Calculated properties

Task: estimate the PBEsol+D3 result for Mg2 O3 Zn1 [P3m1] (+1.6% equibiaxial strain in (0001)).
Answer: calculated minimum vertical band gap 1.980 eV

Task: estimate the PBEsol result for As1 Ga1 In1 Sb1 [P3m1] (under +3% shear between [0001] and [1-100]).
Answer: strain-induced change in total energy 1.751 meV per atom and τ_shear 0.661 GPa

Task: estimate the PBEsol result for WC-type tungsten mononitride (+1.6% equibiaxial strain in (0001)).
Answer: length of lattice vector a 2.888 Å, lattice parameter c 2.850 Å, ρ 15.95 g/cm3, average nearest-neighbour interatomic distance 2.194 Å, shortest bond length from W to its first coordination sphere 2.194 Å and longest W–X distance (X = first-shell neighbor) 2.194 Å
When WN (hexagonal, WC type (Bh), P-6m2) is measured, a = 2.893, c = 2.826 Å (possibly oxygen-containing). When unstrained WN (hexagonal, P-6m2) is measured, the density is 15940 kg/m³.

Q: What does PBE+D3(BJ) give for S3 Se1 V2 [P-6m2] (constrained to the Mo2S3Se lattice)?
A: The net magnetization is 0.27 μB per atom.

Q: What does PBEsol give for Mo1 Si4 W1 [C2/m] (-3% equibiaxial strain in (001))?
A: The volume per atom is 12.7 Å^3/atom.

Task: estimate the MACE-MPA-0 (machine-learned potential) result for Ge1 Hf1 Nb1 O8 Si1 [Cm].
Answer: E_form -2.61 eV atom⁻¹

Task: estimate the LDA result for Hf1 Si6 Ta2 [C222].
Answer: DOS near E_F (about ±0.2 eV) 0.204 states/eV per atom

Task: estimate the rev-vdW-DF2 result for Mg1 O3 Zn2 [P3m1] (external pressure of 16 GPa).
Answer: calculated minimum vertical band gap 1.430 eV
Experimentally, Mg1 O3 Zn2 (alloy, P63mc) has a band gap of 3.99 eV (film, optical transmission).

Task: estimate the PBEsol result for Co2PdFe [P21/m].
Answer: volume per atom 11.9 Å^3/atom

Q: What does PET-OMat-S (machine-learned potential) give for Ta2CrC3 [P-3m1]?
A: The lowest Γ-point phonon frequency excluding acoustic modes (imaginary reported as negative) is 87.66 cm-1.

Q: What does PBE0@PBE give for N1 O1 Ta1 [C2/m] (under +2.25% shear between [001] and [010])?
A: The calculated band gap is 4.16 eV.
In experiments on unstrained N1 O1 Ta1 (C2/m), the band gap is 2.03 eV (powder, optical).

Q: What does PBEsol give for F3 Li1 Ta1 [P63/mmc]?
A: The length of lattice vector a is 5.470 Å, the lattice parameter c is 6.603 Å, the ρ is 4.753 g/cm3 and the average nearest-neighbour interatomic distance is 1.874 Å.

Task: estimate the revPBE result for La2TiScO6 [P4/mmm].
Answer: DOS near E_F (about ±0.2 eV) 0.418 states/eV per atom

Task: estimate the PBE+U result for K3NiFeO4 [Cmcm].
Answer: largest on-site spin moment 2.990 Bohr magnetons

Task: estimate the PBE result for platinum [Fm-3m].
Answer: volume per atom 15.6 Å^3/atom
As measured, it has a volume of 15.08 Å³/atom (diffraction).

Task: estimate the LDA (VWN) result for D0a NbNi3 (-1.2% equibiaxial strain in (010)).
Answer: DOS near E_F (about ±0.2 eV) 0.657 states/eV per atom

Task: estimate the PBE result for MgCNi3 [Pm-3m].
Answer: length of lattice vector a 3.819 Å, ρ 6.332 g/cm3 and average nearest-neighbour interatomic distance 2.068 Å
In experiments on it, a = 3.811 Å (cubic antiperovskite).

Q: What does SevenNet-l3i5 (machine-learned potential) give for F2 Hf1 O2 Sr1 [R3m]?
A: The volume per atom is 13.6 Å^3/atom.

Task: estimate the LDA result for Fe2 Mn1 Ni9 [Cmmm] (remark: doubtful: it includes the strain energy of another functional's geometry).
Answer: E_form 0.00 eV atom⁻¹

Task: estimate the LDA result for Al3 As1 P2 [P3m1] (+1.5% [0001] uniaxial strain) (remark: without LO-TO splitting).
Answer: top zone-centre optical mode 434 cm-1

Task: estimate the MACE-MPA-0 (machine-learned potential) result for Ge1 Sn1 [F-43m].
Answer: volume per atom 28.5 Å^3/atom

Q: What does PBEsol give for Ge1 O4 Si1 [C2] (-1.5% [001] uniaxial strain)?
A: The length of lattice vector a is 8.961 Å, the length of lattice vector b is 5.061 Å, the lattice parameter c is 8.298 Å, the ρ is 2.908 g/cm3, the average nearest-neighbour interatomic distance is 1.673 Å and the shortest bond length from Si to its first coordination sphere is 1.617 Å.

Task: estimate the PET-OMAD-S (machine-learned potential) result for Pb2 Se1 Te1 [R-3m].
Answer: volume per atom 30.9 Å^3/atom

Task: estimate the PET-OMAD-S (machine-learned potential) result for Al2 Sc1 [Fd-3m] (constrained to the YAl2 lattice).
Answer: Hill-averaged shear modulus G_H 43.89 GPa, E_Hill 104.5 GPa, elastic tensor component C11 121.0 GPa, elastic tensor component C12 23.75 GPa, elastic tensor component C44 40.98 GPa and ν_H 0.190

Q: What does LAK give for caesium silver antimony chloride double perovskite [Fm-3m]?
A: The reciprocal of the direction-averaged inverse hole effective mass is 0.448 m_e.

Q: What does PBEsol give for PdPtSi2 [P21/m] (-1% uniaxial strain along [010])?
A: The longest Pt–X distance (X = first-shell neighbor) is 2.916 Å and the strain averaged over the two transverse directions is 0.395 %.

Task: estimate the PBE result for SiSn [Fm-3m] (-1.5% biaxial strain in the (001) plane) (remark: without LO-TO splitting).
Answer: top zone-centre optical mode 210 cm-1

Task: estimate the PBEsol result for MoHf2C3 [P63mc].
Answer: volume per atom 14.3 Å^3/atom

Q: What does MACE-MPA-0 (machine-learned potential) give for β′-TaRu (+2% equibiaxial strain in (001))?
A: The strain-induced change in total energy is 11.54 meV per atom and the ⟨σ_∥⟩ (tension positive) is 4.950 GPa.

Q: What does PBEsol give for Mg3 Te4 Zn1 [Cmmm] (+3% uniaxial deformation along [001], cell otherwise fixed) (remark: doubtful: the gap is so narrow that the bands may be inverted)?
A: The reciprocal of the direction-averaged inverse hole effective mass is 0.427 m_e.

Q: What does PBE0 give for Al3 As2 In3 P1 Sb3 [Cm] (external pressure of 0.5 GPa)?
A: The calculated band gap is 1.40 eV.

Q: What does PBE give for ScGaZnO4 [R3m] (-4.5% uniaxial strain along [11-20])?
A: The reciprocal of the direction-averaged inverse hole effective mass is 1.992 m_e, the strain-induced change in total energy is 14.35 meV per atom and the stress along the uniaxial loading direction (positive for tension) is -8.718 GPa.